DFT-PBE run on Sc₂Ni₂In intermetallic (space group P4/mbm) finished: density ρ = 6.192 g/cm3, avg. NN distance rNN = 2.657 Å, a-axis lattice constant = 7.224 Å, unit cell dimension c = 3.311 Å, Sc-site bond length averaged over the 6 nearest neighbours = 2.700 Å [measured: a = 7.168, c = 3.332 Å (X-ray powder diffraction)]
PBE+D3(BJ) run on W3TaS4Se4 (space group P3m1), -0.8% biaxial strain in the (0001) plane finished: DOS near EF (about ±0.4 eV) = 0.197 states/eV per atom, E(ε) − E(0) = 2.133 meV per atom, mean biaxial stress (tension positive) = -2.124 GPa
DFT-r2SCAN run on ruthenium antimonide (RuSb₄) (space group P2₁/c) finished: Sb-site bond length averaged over the 4 nearest neighbours = 2.802 Å
SevenNet-0+D3(BJ) (machine-learned potential) run on lithium strontium indium telluride (Li₃SrInTe₄) (space group P4̄3m) finished: B0 = 26 GPa
PET-OMat-S (machine-learned potential) run on Fe3CoB4 (space group Pm) finished: frequency of the lowest Γ-point optical mode (negative values denote imaginary frequencies) = 195.7 cm-1
AM05 run on LiHS (space group Ama2) finished: formation energy per atom = -0.8 eV per atom [measured: LiHS (phase not stated): formation enthalpy -60.1 kcal/mol (298 K)]
DFT-PBEsol run on HfZr2TiO8 (space group C222) finished: effective mass of electrons = 0.82 m₀
DFT-PBEsol run on wurtzite InAs (space group P63mc), -2% biaxial strain in the (0001) plane finished: a-axis lattice constant = 4.210 Å, unit cell dimension c = 7.142 Å, density ρ = 5.748 g/cm3, avg. NN distance rNN = 2.605 Å, minimum distance from As to its nearest neighbors = 2.605 Å, longest As–neighbour distance in the first coordination sphere = 2.633 Å [measured: unstrained InAs (F-43m): density 5.7 g/cm³; unstrained InAs (wurtzite, P63mc): a = 4.274 Å]
DFT-r2SCAN run on sodium vanadium sulfide (NaVS₂) (space group C2/m), (001)-plane biaxial strain: +3% finished: net magnetic moment μ = 0.0 μB/atom
DFT-PBEsol run on tantalum molybdenum carbide (TaMoC₂) (space group P6̄m2) finished: volume per atom = 12 Å³/atom
MACE-MPA-0 (machine-learned potential) run on barium bismuth tantalum sulfide (Ba₂BiTaS₆) (space group Fm3̄m) finished: formation energy per atom = -1.2 eV per atom
DFT (LDA) run on ordered Mg₀.₅Zn₀.₅O (space group R3̄m), (0001)-plane biaxial strain: -0.5% finished: strain along the (0001) plane normal = 0.321 %